Calculated properties

MgMn6Sn6 [P6/mmm, No. 191], antiferromagnetic order between adjacent (10-11) planes by r2SCAN → net magnetization 0.0 μ_B/atom
PbZrBr6, sheet by r2SCAN → electron affinity 4.2 eV
HfSiO4 [F-43m] by GW (G0W0@LDA) → calculated energy gap 7.3 eV; vs expt.: HfSiO4 (amorphous): band gap 6.0 eV
ordered In0.5Ga0.5Te [I222, No. 23], uniaxial [100] strain of +2% by PBEsol → calculated energy gap 0.0 eV
GaAlBN3 [P3m1, No. 156], under an applied pressure of 7.5 GPa by PBEsol → V/N 9 A^3/atom
CrVO4-type PVO4 [Cmcm, No. 63], antiferromagnetic order between adjacent (001) planes by LDA+U → largest atomic spin magnetic moment 1.840 μ_B; vs expt.: PVO4 (Cmcm): ordered moment 0.8 μB (for V, 2 K, neutron powder diffraction)
TaVMo [P3m1, No. 156] by PBE → density of states within about 0.2 eV of the Fermi energy 1.097 states/eV per atom, mean Fermi speed 3.729 10⁵ m/s
rock-salt HfN by LDA → density of states within about 0.2 eV of the Fermi energy 0.296 states/eV per atom, mean Fermi speed 11.12 10⁵ m/s, modulus of rigidity (Hill average) 181.0 GPa, Hill Young's modulus E_H 454.4 GPa, elastic constant C11 694.2 GPa, elastic constant C12 117.3 GPa; vs expt.: shear modulus 174 GPa (rock salt), Young's modulus 420 GPa (ceramic, 298 K, 5% porosity), C11 679 GPa (295 K, neutron scattering), C12 119 GPa (295 K, neutron scattering)
cubic SrZrO3 by GW (G0W0@PBE) → calculated energy gap 5.0 eV
WHfTe4, 2D sheet by r²SCAN+rVV10 → density of states within about 0.2 eV of the Fermi energy 0.587 states/eV per atom
CO2 [P42/mnm, No. 136] by HSE06 → calculated minimum direct energy gap 2.521 eV
Y4MgZnSe8 [F-43m], at 0.5 GPa by vdW-DF → hole effective mass (harmonic mean over directions) 0.449 m₀
SrTiB4C4 [P4/m, No. 83], fixed SrZrB4C4 cell by PBEsol → average nearest-neighbor distance ⟨d_NN⟩ 1.749 Å, mean bond length between the Ti site and its 16 nearest neighbours 2.655 Å
ordered Hf0.5Ti0.5N [C2, No. 5], +2.4% equibiaxial strain in (001) by PBEsol → maximum first-shell bond length around hafnium 2.252 Å, ε_⊥ (normal to the (001) plane) -1.804 %
SrIn2As2 [P63/mmc, No. 194] by r2SCAN → lowest zone-center optical phonon frequency (negative if imaginary) 32.51 cm⁻¹
Rb2Fe4Zn2O7 [P42/mnm] by PBE+U → V/N 15 A^3/atom